compound  space group  system  method  remark  result  measured
CuAsTe3  Cmc21  -  vdW-DF3-opt2  -  average volume per atom 28.3 Å³/atom  -
trigonal Ba$_{3}$CaHf$_{2}$O$_{8}$  P$\bar{3}$m1, #164  fixed Ba$_{3}$CaGe$_{2}$O$_{8}$ cell  r²SCAN0  -  computed band gap 6.40 eV  -
rhombohedral Mg$_{4}$Zn$_{3}$O$_{7}$  R$\bar{3}$m, #166  ordered R$\bar{3}$m structure with 14% unlike-atom pairs  MACE-MPA-0+D3(BJ) (machine-learned potential)  -  average volume per atom 9.6 Å³/atom  -
Al3N2As  Cmc21  +2.25% biaxial strain in the (001) plane  LDA  -  direction-averaged hole mass m$_{h}$ (harmonic mean) 1.013 m_e  -
3R-gallium selenide  -  ε_[11$\bar{2}$0] = +0.5%, uniaxial  HSE06+D3  -  average volume per atom 25.1 Å³/atom  unstrained GaSe (P63/mmc): volume = 24.13 Å³/atom (diffraction)
trigonal CoAu$_{2}$SnIn  P3m1, #156  -  MACE-MPA-0 (machine-learned potential)  -  bulk modulus 80 GPa  -
AuAlS2  I-42d  -  vdW-DF3-opt1  -  softest optical mode frequency at q = 0 (negative if unstable) -37.73 cm-1  -
tetragonal NbWFe$_{2}$Co$_{8}$  P$\bar{4}$m2, #115  -  N12  -  DOS within ~0.4 eV of E$_{F}$ 1.408 states/eV per atom; spin polarisation in the vicinity of the Fermi level -49.16 %; maximum local spin moment 2.505 μ_B  -
Rh3Ni2Cu  P3m1  -  PET-OMat-S (machine-learned potential)  without LO-TO splitting  highest phonon wavenumber at q = 0 (without LO–TO splitting) 259 cm-1  -
CuMnO2  P-1  -1% biaxial strain in the (001) plane  SCAN  -  net spin moment 0.00 μB per atom  -
trigonal CoMn  P3m1, #156  (10$\bar{1}$0) biaxial strain, ε = -2.4%  LDA  -  DOS within ~0.2 eV of E$_{F}$ 1.614 states/eV per atom; Fermi-surface average of v$_{F}$ 2.165 10⁵ m/s; spin polarisation in the vicinity of the Fermi level -3.41 %; maximum local spin moment 0.460 μ_B  -
monoclinic HfSn$_{2}$Se$_{6}$  C2/m, #12  -  r²SCAN+rVV10  -  mean distance between the tin site and the 6 closest atoms 2.714 Å  -
monoclinic Cu$_{13}$Co$_{2}$  C2/m, #12  -  PET-OMat-S (machine-learned potential)  -  formation enthalpy 0.09 eV atom⁻¹  -
orthorhombic N (nitrogen)  C222$_{1}$, #20  at 0.5 GPa  rev-vdW-DF2  -  onset energy of strong light absorption (abs. coeff. 10/μm) 7.897 eV; R(589 nm) 3.606 %; index of refraction n for 589 nm light 1.469; extinction coefficient at 589 nm 0.000; index of refraction n for 193 nm light 1.675; extinction coefficient at 193 nm 0.000  N2 (solid) at ambient pressure: refractive index = 1.22 (at 488 nm, 60 K)
monoclinic C$_{2}$H$_{12}$Tl$_{2}$N$_{2}$  P2$_{1}$/c, #14  -  PBEsol+D3(BJ)  doubtful: it includes the strain energy of another functional's geometry  formation enthalpy 0.03 eV atom⁻¹  -
tetragonal CrPt$_{12}$Zn$_{3}$  P4/mmm, #123  (001) biaxial strain, ε = -1%  r²SCAN  -  computed band gap 0.00 eV  -
trigonal MgIn$_{2}$S$_{3}$  P$\bar{3}$m1, #164  -  HSE  -  DOS within ~0.2 eV of E$_{F}$ 0.277 states/eV per atom  -
AlB2  P6/mmm  -  GGA-PBEsol  -  softest optical mode frequency at q = 0 (negative if unstable) 297.1 cm-1  -
monoclinic Cu$_{4}$Al$_{3}$  C2/m, #12  -  HISS  -  DOS within ~0.2 eV of E$_{F}$ 0.189 states/eV per atom  -
monoclinic BaYBS$_{4}$  C2/m, #12  fixed BaBiBS$_{4}$ cell  HSE  -  mean nearest-neighbour distance 2.249 Å; mean distance between the yttrium site and the 3 closest atoms 2.752 Å  -
monoclinic Cs$_{2}$Se$_{5}$  C2/m, #12  -  revTPSS  -  average volume per atom 35.2 Å³/atom  -
rhombohedral CsReCl$_{6}$  R$\bar{3}$m, #166  at 1 GPa  TASK  -  net spin moment 0.25 μB per atom  -
triclinic La$_{4}$ScGa$_{3}$O$_{12}$  P$\bar{1}$, #2  fixed La$_{4}$AlGa$_{3}$O$_{12}$ cell  PET-OMat-S (machine-learned potential)  -  bulk modulus 193 GPa  -
orthorhombic MgZnLa$_{2}$In$_{2}$  Immm, #71  -  PET-MAD-S 1.6 (machine-learned potential)  -  average volume per atom 27.0 Å³/atom  -